Within r²SCAN, K3TaNb2O9 [Amm2] is found to have a ΔH_f of -2.87 eV per atom.

indium gallium aluminum oxide (InGa2AlO6) [R3] was studied in SevenNet-0 (machine-learned potential), where its isotropic shear modulus μ (Hill approximation) equals 75.95 GPa, its Hill-averaged Young's modulus equals 200.4 GPa, its second-order elastic constant C11 equals 324.5 GPa, its second-order elastic constant C12 equals 156.6 GPa, its second-order elastic constant C13 equals 110.1 GPa and its second-order elastic constant C33 equals 275.3 GPa.

Within MACE-MPA-0 (machine-learned potential), Hg_Al in indium gallium aluminum arsenide (In2Ga3AlAs6) [P3m1] (1 in 4) is found to have an energy of substitution of 1.40 eV.

Fe_Ni in Ni (1 in 27) was studied in SevenNet-l3i5 (machine-learned potential), where its energy of substitution equals -0.41 eV.

Within GGA-PBE, a (100)-oriented IrSbTe surface [Pca21] (12.8 Å film) is found to have a calculated minimum direct band gap of 0.404 eV.

In4AlP3As2 [R3m] was studied in LDA, where its unit-cell parameter a equals 4.123 angstrom, its cell parameter along the c axis equals 50.62 angstrom, its mass per unit volume equals 4.873 g cm⁻³, its mean NN distance equals 2.505 angstrom and its closest atom–atom distance equals 2.434 angstrom.

Al_Pb in lead silicide (PbSi5) [P3m1] (1 in 4) was studied in GGA-PBE, where its electronic DOS in a window of about ±0.4 eV centered on the Fermi energy equals 0.110 states/eV per atom.

A (010) film of Sn2GeSi (about 8 Å thick (on the ordered crystal's own axes), with C for the outermost Ge) was studied in r²SCAN (remark: doubtful), where its electronic DOS in a window of about ±0.2 eV centered on the Fermi energy equals 0.311 states/eV per atom.

A (010) slab of NbMo intermetallic [Cmmm] (4.6 Å film) was studied in GGA-PBE, where its electronic DOS in a window of about ±0.2 eV centered on the Fermi energy equals 1.320 states/eV per atom.

Within WC, the (100) surface of InAlO3 [C2/m] (18.9 Å film) (remark: doubtful: it includes the strain energy of another functional's geometry) is found to have a surface energy per unit area of 0.58 J m⁻².

Within GGA-PBE, a (001)-oriented B20 MnSi surface (4.5 Å film) is found to have an electronic DOS in a window of about ±0.2 eV centered on the Fermi energy of 0.643 states/eV per atom, a spin polarization near the Fermi level of -20.77 % and a largest atomic spin magnetic moment of 2.853 μB.

An ultrathin sheet of BiSbSe2Te [R3m] (1 layer) was studied in HSE06@PBE (remark: doubtful), where its CBM depth below vacuum equals 4.10 eV.

Within GGA-PBEsol, a (11-20) slab of magnesium titanium boride (MgTiB4) [P6/mmm] (9.0 Å film) (remark: doubtful: it includes the strain energy of another functional's geometry) is found to have a surface energy per unit area of 3.58 J m⁻².

Within PBE+D3, AlNO4 [I-4] is found to have a ΔH_f of -1.02 eV per atom.

Within HSE, Ag2TaSbO6 [R-3] is found to have a calculated bandgap of 3.27 eV.

Within r²SCAN, LiAg intermetallic [R-3m] is found to have a volume of 15.5 Å³/atom. In experiments on LiAg (Pm-3m), the volume is 15.90 Å³/atom (diffraction).